vdW-DF-cx run on CdCl2-type CoCl2 [R-3m] finished: cell parameter a = 3.454 Å, c lattice constant = 17.315 Å [expt.: a = 3.544 Å (CdCl2 type)]
HSEsol run on trirutile ZnSb2O6 finished: theoretical band gap = 3.02 eV [expt.: band gap = 3.35 eV (powder, UV-vis diffuse reflectance)]
B3LYP run on calcite-type FeBO3 (remark: the highest polar mode's) finished: TO phonon wavenumber at the Brillouin zone centre = 1195 cm⁻¹
HSE06+D3 run on half-Heusler SnCoTi (remark: in its own antiferromagnetic order) finished: total magnetic moment per atom = 0.00 μB per atom [expt.: saturation moment per atom = 0.119 μB (C1_b half-Heusler)]
r2SCAN+rVV10 run on PbF2 [Fm-3m] finished: ΔEf = -2.58 eV per atom [expt.: formation enthalpy = -675.99 kJ/mol, or -2.3354 eV/atom (beta, 298.15 K)]
r2SCAN+rVV10 run on pyrite-type RuS2 [Pa-3] finished: cell parameter a = 5.617 Å [expt.: a = 5.6 Å (pyrite, 298 K, X-ray diffraction)]
HSE06 with spin-orbit coupling run on Cs2MgGe3Se8 [P212121], on the r2SCAN+rVV10 structure finished: theoretical direct band gap = 2.44 eV [expt.: band gap = 2.04 eV (orthorhombic)]
LDA run on VOCl [Pmmn] finished: ΔEf = -2.06 eV per atom [expt.: formation enthalpy = -607 kJ/mol (298.15 K)]
G₀W₀@r2SCAN run on ZrSeS [P3m1], on the r2SCAN+rVV10 structure finished: theoretical band gap = 1.60 eV [expt.: ZrSeS (P-3m1): band gap = 1.46 eV (single crystal, n-type, approximate)]
r2SCAN+U, with HSE06's ε∞ run on FeHoO3 [Pnma] finished: static dielectric constant = 23.5
vdW-DF3-opt2 run on CdI2-type ZrSe2 finished: cell parameter a = 3.757 Å, c lattice constant = 6.107 Å [expt.: a = 3.774, c = 6.131 Å (hexagonal, single crystal)]
BLYP run on C15 LuRh2 [Fd-3m] finished: ΔEf = -0.79 eV per atom
r²SCAN run on scheelite-type BaWO4 [I41/a] finished: compression modulus = 64 GPa [expt.: bulk modulus = 52 GPa (scheelite, 300 K, powder x-ray diffraction under pressure)]
PBEsol run on tetragonal Pb2CsBr5 finished: volume per atom = 33.5 Å3/atom
r²SCAN run on demicheleite-(Br) (BiSBr) [Pnma] finished: theoretical band gap = 2.35 eV [expt.: band gap = 1.88 eV (SbSI type)]
PBE run on InHf2C MAX phase [P63/mmc] finished: ΔEf = -0.70 eV per atom
B3LYP run on anti-ReO3 Cu3N finished: highest zone-centre mode frequency (LO/TO splitting included) = 633 cm⁻¹, Γ-point LO phonon wavenumber = 633 cm⁻¹
r2SCAN+rVV10 run on GaZrPd2 [Fm-3m] finished: cell parameter a = 6.388 Å [expt.: a = 6.375 Å (polycrystal, powder XRD)]
HSE06 run on IrSb3 [Im-3], on the r2SCAN structure finished: theoretical band gap = 0.68 eV
r2SCAN+D3 run on MnBaF4 [Cmc21] finished: theoretical direct band gap = 3.46 eV
r2SCANh run on chiolite Al3Na5F14 finished: theoretical band gap = 8.93 eV
revTPSS run on A15 AuNb3 finished: ΔEf = -0.11 eV per atom
AM05 run on CdP4 [P21/c] finished: volume per atom = 20.2 Å3/atom [expt.: volume = 20.67 Å³/atom (diffraction)]
revPBE run on MgO [Fm-3m] finished: longitudinal acoustic velocity (vL) = 9.22 km/s, transverse elastic wave velocity = 5.72 km/s, Debye characteristic temperature = 870 K [expt.: longitudinal speed of sound = 9.7 km/s (periclase, 298 K, isotropic aggregate (VRH)), transverse speed of sound = 6.01 km/s (periclase), Debye temperature = 950 K (cubic, single crystal)]
r²SCAN run on CoP3 skutterudite finished: compression modulus = 156 GPa [expt.: bulk modulus = 152 GPa (skutterudite)]
LAK run on BiCu3S3 [P212121] (remark: without LO-TO splitting) finished: top zone-centre optical mode = 332 cm⁻¹ [expt.: BiCu3S3 (P212121): highest zone-centre phonon = 331 cm⁻¹ (film, Raman)]
r2SCAN0 run on C15 Cr2Nb [Fd-3m] finished: ΔEf = 0.77 eV per atom [expt.: formation enthalpy = -8.701 kJ/mol (drop solution calorimetry)]
rVV10 run on rock salt YbS finished: cell parameter a = 5.601 Å [expt.: a = 5.691 Å]
vdW-DF-cx run on delafossite CrCuO2 finished: single-crystal elastic constant C33 = 492 GPa, single-crystal elastic constant C44 = 30.9 GPa, single-crystal elastic constant C66 = 56.3 GPa [expt.: C33 = 470 GPa (experimental value quoted from Aktas et al.)]
BEEF-vdW run on Hg6Cs2S7 [P42nm] finished: volume per atom = 30.1 Å3/atom [expt.: volume = 27.62 Å³/atom (215 K, diffraction)]
vdW-DF-cx run on rock salt MnO (remark: the mean of the levels into which its lower symmetry splits it) finished: TO phonon wavenumber at the Brillouin zone centre = 167 cm⁻¹ [expt.: zone-centre TO phonon = 262 cm⁻¹ (infrared reflectivity oscillator fit)]
HSE06 run on B20 RuGe [P213] finished: theoretical direct band gap = 0.70 eV [expt.: band gap = 0.15 eV (B20 cubic, ceramic, electrical resistivity)]